We ran HSE06 on monoclinic Na3KCs2F6 (C2, No. 5) and found that its theoretical Eg is 7.54 eV.
When W2RuN (P-6m2) is calculated with PBEsol, the direction-averaged ρλ is 10.53 10⁻¹⁶ Ω m², the ρλ perpendicular to the c-axis is 10.26 10⁻¹⁶ Ω m², the ρ0 × λ (∥ c) is 11.11 10⁻¹⁶ Ω m², the Hill-averaged Poisson ratio is 0.295, the longitudinal sound velocity vl (polycrystalline) is 6.010 km/s and the vt (polycrystal) is 3.240 km/s.
We ran PET-OMat-S (machine-learned potential) on La2Ru4ZnGe3 (P-4m2) and found that its enthalpy of formation is -0.48 eV/atom.
When tetragonal CoRhSrP2 (I-4m2, No. 119) is calculated with r2SCAN (remark: without LO-TO splitting), the maximum zone-center phonon frequency (no LO-TO splitting) is 376 cm-1.
We ran PBEsol+DMFT on tetragonal Ga4Ti2Ca (I4/mmm, No. 139) and found that its largest screened d-shell local moment in the paramagnetic phase is 0.345 Bohr magnetons, its instantaneous d-shell moment (maximum over sites) is 1.677 Bohr magnetons and its quasiparticle mass enhancement is 1.220.
We ran HISS on monoclinic AlInSSe (Pm, No. 6) and found that its theoretical Eg is 2.19 eV.
We ran HSE12+SOC on Na3TeF (Pm-3m) (-2.4% biaxial strain in the (001) plane) and found that its theoretical direct band gap is 3.588 eV, its strain-induced change in total energy is 5.474 meV/atom and its mean biaxial stress (tension positive) is -1.879 GPa.
When wurtzite CdS (P63mc) (-2.25% uniaxial strain along [1-100]) is calculated with optB86b-vdW, the theoretical direct band gap is 0.996 eV. In the lab, unstrained CdS (hexagonal, P63mc) shows a band gap of 2.42 eV.
When α-V2O5 (biaxial ε∥ = +3%, (100) plane) is calculated with r2SCAN+D3(BJ), the ε(0) is 16.7. In experiments on unstrained V2O5 (Pmmn), the static permittivity is 13.84.
We ran LDA on trigonal PtSrSO6 (P312, No. 149) and found that its average ε∞ is 4.713, its direction-averaged n(0) is 2.171 and its ne − no is -0.530.
When trigonal K3ClBr2 (P-3m1, No. 164) (at 0.5 GPa) is calculated with PBEsol, the ε(0) is 5.1.
We ran PBEsol on orthorhombic AgMgTe2 (Amm2, No. 38) and found that its cell parameter a is 5.230 angstrom, its length of lattice vector b is 5.638 angstrom, its c-axis length is 6.841 angstrom, its crystallographic density Dx is 6.378 g/cm^3 and its mean nearest-neighbor separation is 2.858 angstrom.
When tetragonal ZnK2MgH4F2 (I4/mmm, No. 139) is calculated with PBEsol+D3(BJ), the maximum phonon frequency at Γ (simulation cell) is 1550 cm-1.
When monoclinic GaTlCs2Se6 (Cm, No. 8) is calculated with optB88-vdW (remark: doubtful: it includes the strain energy of another functional's geometry), the enthalpy of formation is -0.53 eV/atom.
We ran r2SCAN on tetragonal Ir3Ti2Li (P4/mmm, No. 123) and found that its lowest optical phonon frequency at Γ (imaginary shown as negative) is 98.27 cm-1.
We ran SevenNet-0 (machine-learned potential) on tetragonal Co4WMoTi6 (I4/mmm, No. 139) and found that its shear modulus (VRH average) is 14.25 GPa, its Hill Young's modulus EH is 41.61 GPa, its maximum phonon frequency at Γ (simulation cell) is 230.6 cm-1, its mixing enthalpy with respect to P4/mmm Ti3WCo2 and P4/mmm Ti3MoCo2 is -4.051 meV/atom, its Hill-averaged Poisson ratio is 0.460 and its longitudinal sound velocity vl (polycrystalline) is 4.925 km/s.
We ran optPBE-vdW on monoclinic TlPdPt (C2/m, No. 12) and found that its enthalpy of formation is -0.07 eV/atom.
We ran r2SCAN on trigonal Cd2MgO3 (P-3m1, No. 164) and found that its cell volume per atom is 11.9 Å³ per atom.
We ran HSE06 on cubic In2Ni (Fm-3m, No. 225) (+2% (001) biaxial strain, out-of-plane dimension fixed) and found that its N(E) within ~0.2 eV of EF is 0.362 states/eV per atom, its mean magnitude of the group velocity on the Fermi surface is 12.14 10⁵ m/s, its strain-induced change in total energy is 10.32 meV/atom and its mean biaxial stress (tension positive) is 3.879 GPa.
We ran HSE06 on D019 SnFe3 (P6_3/mmc, No. 194) (biaxial ε∥ = -2.4%, (0001) plane) and found that its N(E) within ~0.2 eV of EF is 0.304 states/eV per atom, its spin polarization P close to the Fermi level is -19.64 %, its highest spin magnetic moment among all atomic sites is 3.036 Bohr magnetons, its strain-induced change in total energy is 6.549 meV/atom and its mean biaxial stress (tension positive) is -3.867 GPa. Experimentally, unstrained SnFe3 (P63/mmc) has an ordered moment of 2.27 μB (single crystal, for Fe, 2 K, SQUID saturation magnetisation per Fe).
We ran MS-B86bl on Zn3Ga2 (P-3m1) and found that its cell volume per atom is 17.5 Å³ per atom.
We ran r2SCAN on hexagonal FeTe (P6_3/mmc, No. 194) and found that its cell volume per atom is 20.0 Å³ per atom. In the lab, it shows a volume of 17.67 Å³/atom (diffraction).
We ran SCAN on monoclinic GaAlCa3As4 (C2, No. 5) and found that its theoretical Eg is 1.17 eV.
When tetragonal Ga2In3As5 (I-4m2, No. 119) (at the lattice parameters of In3Ga2P5) is calculated with r2SCANh, the theoretical direct band gap is 1.352 eV.
When Zr4C3P (Pm-3m) is calculated with PBEsol, the enthalpy of formation is -0.86 eV/atom.
We ran r2SCAN on CrNb (Pm-3m) (remark: without LO-TO splitting) and found that its maximum zone-center phonon frequency (no LO-TO splitting) is 279 cm-1.
When monoclinic K2IBr3 (C2/m, No. 12) is calculated with HSE06, the CBM effective mass is 0.78 m0.
We ran r2SCAN on FrPtF6 (R-3m) and found that its crystallographic density Dx is 5.801 g/cm^3, its mean nearest-neighbor separation is 2.071 angstrom, its shortest F–neighbor distance in the first coordination shell is 1.899 angstrom and its longest F–neighbour distance in the first coordination sphere is 1.899 angstrom.
We ran HSE06 on rhombohedral InScS2 (R-3m, No. 166) and found that its crystallographic density Dx is 4.082 g/cm^3, its mean nearest-neighbor separation is 2.737 angstrom, its cell parameter a is 3.755 angstrom, its c-axis length is 22.38 angstrom and its minimum pair distance r_min around In sites is 3.163 angstrom.
We ran r2SCAN on trigonal Cd3BeTe4 (P3m1, No. 156) and found that its cell parameter a is 4.459 angstrom, its c-axis length is 14.90 angstrom, its crystallographic density Dx is 5.545 g/cm^3 and its mean nearest-neighbor separation is 2.695 angstrom.
We ran r2SCAN on tetragonal InAuAt4 (I-4, No. 82) (at the lattice parameters of AgInAt4) (remark: without LO-TO splitting) and found that its maximum zone-center phonon frequency (no LO-TO splitting) is 150 cm-1.
When trigonal PtSnS2Te2 (P3m1, No. 156) (biaxial ε∥ = +2%, (0001) plane) is calculated with r2SCAN+D3(BJ), the cell parameter a is 3.911 angstrom, the c-axis length is 11.42 angstrom, the crystallographic density Dx is 6.947 g/cm^3, the mean nearest-neighbor separation is 2.657 angstrom, the shortest Te–neighbor distance in the first coordination shell is 2.665 angstrom and the longest Te–neighbour distance in the first coordination sphere is 2.672 angstrom.